DFT results

TiSiC2 (P3m1); PBE0; computed largest spacing between adjacent energy levels near the Fermi level 2.425 eV; computed energy separation between the highest filled and lowest empty states 2.425 eV
Sb2Se3, I-on-Se substitution (ISe) (site 1 of 3) in a sheet, x_I = 16.7%; PBEsol; computed largest spacing between adjacent energy levels near the Fermi level 0.362 eV; computed energy separation between the highest filled and lowest empty states 0.000 eV
hexagonal Na3Sb (P63/mmc), Ca substituting for Na (11-fold site), 1 in 18; LAK; computed largest spacing between adjacent energy levels near the Fermi level 1.002 eV; computed energy separation between the highest filled and lowest empty states 0.000 eV; vs measured: Na3Sb (hexagonal, Na3As type, P63/mmc): band gap 1.1 eV (n-type)
ordered W0.5Mo0.5Se2 (P-3m1); PBE; computed largest spacing between adjacent energy levels near the Fermi level 0.760 eV; computed energy separation between the highest filled and lowest empty states 0.760 eV; vs measured: W0.5Mo0.5Se2 (monolayer, P63/mmc): optical gap 1.57 eV (monolayer, 300 K, photoluminescence)
Cd2Zn2S3Se (P3m1), neutral S vacancy (site 2 of 3), 32-atom cell; PBE0@PBE; computed largest spacing between adjacent energy levels near the Fermi level 2.594 eV; computed energy separation between the highest filled and lowest empty states 2.594 eV
MgSbF5 (P2_1/c), Fe-on-Mg substitution (FeMg), 1 out of 4; PBE; computed largest spacing between adjacent energy levels near the Fermi level 1.853 eV; computed energy separation between the highest filled and lowest empty states 0.459 eV
WSSe (P-6m2), neutral S-on-Se antisite (site 1 of 2), 36-atom cell; PBE; computed largest spacing between adjacent energy levels near the Fermi level 0.623 eV; computed energy separation between the highest filled and lowest empty states 0.623 eV; vs measured: WSSe (P3m1): optical gap 1.89 eV (film, 1 layer, 4 K, reflectance contrast and photoluminescence)
Ge3Si3N8 (Pm); HSE06@PBE; computed largest spacing between adjacent energy levels near the Fermi level 4.917 eV; computed energy separation between the highest filled and lowest empty states 4.917 eV
RbScO2 (P6_3/mmc), at a (0001) biaxial strain of -4.5%; HSE06; computed largest spacing between adjacent energy levels near the Fermi level 4.964 eV; computed energy separation between the highest filled and lowest empty states 4.964 eV
Zn2SSe (P3m1); PBEsol; computed largest spacing between adjacent energy levels near the Fermi level 1.146 eV; computed energy separation between the highest filled and lowest empty states 1.146 eV
ordered In0.5Ga0.5Se0.5Te0.5 (R3m), N-on-Se substitution (NSe), +1% biaxial strain in the (0001) plane (indexed on the ordered cell), 1 in 7; PBE+D3(BJ); computed largest spacing between adjacent energy levels near the Fermi level 0.464 eV; computed energy separation between the highest filled and lowest empty states 0.000 eV
HfZrSi2O8 (I-4); PBEsol; computed largest spacing between adjacent energy levels near the Fermi level 4.133 eV; computed energy separation between the highest filled and lowest empty states 4.133 eV
Li3BaGaTe4 (P-43m); PBEsol; computed largest spacing between adjacent energy levels near the Fermi level 1.268 eV; computed energy separation between the highest filled and lowest empty states 1.268 eV
ordered KBr0.5Cl0.5 (P4/mmm), neutral Cl-on-Br antisite defect (ClBr), periodic cell with 32 atoms; PBE; computed largest spacing between adjacent energy levels near the Fermi level 4.399 eV; computed energy separation between the highest filled and lowest empty states 4.399 eV
In5P2As3 (Cm); HSE03; computed largest spacing between adjacent energy levels near the Fermi level 0.321 eV; computed energy separation between the highest filled and lowest empty states 0.321 eV; vs measured: In5P2As3 (alloy, F-43m): band gap 0.79 eV (film, 77 K, photoluminescence)
CdI2-type MgBr2 (P-3m1), S substituting for Br, under -0.5% of biaxial strain in the (0001) plane, 1 in 18; HSE06+D3(BJ); computed largest spacing between adjacent energy levels near the Fermi level 3.584 eV; computed energy separation between the highest filled and lowest empty states 1.967 eV; M_tot per cell 1 Bohr magnetons; maximum local spin moment 0.490 Bohr magnetons; vs measured: undoped MgBr2 (P-3m1): band gap 8.2 eV
ScAlO3 (R32); r2SCAN; computed largest spacing between adjacent energy levels near the Fermi level 5.022 eV; computed energy separation between the highest filled and lowest empty states 5.022 eV
GeSi2N4 (P21/m), neutral Ge-on-Si antisite (site 2 of 2), 28-atom cell; HSE06@PBE; computed largest spacing between adjacent energy levels near the Fermi level 4.952 eV; computed energy separation between the highest filled and lowest empty states 4.952 eV
ZnCd3S4 (Cm), neutral S vacancy (site 1 of 4), 32-atom cell; B3LYP; computed largest spacing between adjacent energy levels near the Fermi level 2.366 eV; computed energy separation between the highest filled and lowest empty states 2.366 eV
WMoO6 (P4mm), Ta substituting for W, 1 in 4; HSE03 (remark: doubtful: the cells may be in different spin or electronic states, so their differences needn't come from the stated change); computed largest spacing between adjacent energy levels near the Fermi level 0.705 eV
SnHfO4 (Cmmm), neutral Hf vacancy (VHf), periodic cell with 24 atoms; PBEsol; computed largest spacing between adjacent energy levels near the Fermi level 2.514 eV; computed energy separation between the highest filled and lowest empty states 0.000 eV
HfSSe, sheet; PBEsol; computed largest spacing between adjacent energy levels near the Fermi level 0.819 eV; computed energy separation between the highest filled and lowest empty states 0.819 eV
Bi2Te2Se, neutral Bi-on-Te antisite in a sheet, under -1% of biaxial strain in its plane, 35-atom cell; HSE06; computed largest spacing between adjacent energy levels near the Fermi level 1.037 eV; computed energy separation between the highest filled and lowest empty states 0.274 eV
rutile MgF2 (P42/mnm); r2SCAN; computed largest spacing between adjacent energy levels near the Fermi level 7.994 eV; computed energy separation between the highest filled and lowest empty states 7.994 eV; vs measured: band gap 12.0 eV
LiNaClBr (R3m), Te substituting for Br, under -1.5% of biaxial strain in the (0001) plane, 1 in 7; optB86b-vdW; computed largest spacing between adjacent energy levels near the Fermi level 3.064 eV; computed energy separation between the highest filled and lowest empty states 0.000 eV
W3MoO12 (P4mm), N substituting for O (site 5 of 6), 4.17% N; HSE03; computed largest spacing between adjacent energy levels near the Fermi level 0.551 eV; computed energy separation between the highest filled and lowest empty states 0.321 eV; M_tot per cell 1 Bohr magnetons; maximum local spin moment 0.417 Bohr magnetons
ordered Ge0.5Si0.5O2 (Cmmm), F-on-O substitution (FO) (next to 2 Ge and 1 Si), 1 out of 16; r2SCAN; computed largest spacing between adjacent energy levels near the Fermi level 2.980 eV; computed energy separation between the highest filled and lowest empty states 0.000 eV
Mg2CdZn3O6 (R3), neutral Mg interstitial (Mg_i), periodic cell with 24 atoms; HSE06+D3(BJ); computed largest spacing between adjacent energy levels near the Fermi level 1.713 eV; computed energy separation between the highest filled and lowest empty states 0.712 eV
ordered Li3OCl0.5Br0.5 (P4/mmm), neutral Li vacancy (VLi) (2-fold site), periodic cell with 30 atoms; PBE; computed largest spacing between adjacent energy levels near the Fermi level 4.561 eV; computed energy separation between the highest filled and lowest empty states 0.000 eV
ordered GaP0.5As0.5 (Pmn2_1), C-on-P substitution (CP), 1 out of 8; LDA; computed largest spacing between adjacent energy levels near the Fermi level 0.820 eV; computed energy separation between the highest filled and lowest empty states 0.000 eV; vs measured: undoped GaP0.5As0.5 (alloy, F-43m): band gap 2.0 eV (300 K)
Hf3TiO8 (Fmm2), Bi substituting for Hf (8-fold site), 1 in 6; HSE06; computed largest spacing between adjacent energy levels near the Fermi level 3.679 eV; computed energy separation between the highest filled and lowest empty states 0.000 eV
lithium boron nitride (Li3BN2) (P42/mnm), B-site Zn, 1-in-4 replacement; HSEsol; computed largest spacing between adjacent energy levels near the Fermi level 3.438 eV; computed energy separation between the highest filled and lowest empty states 0.000 eV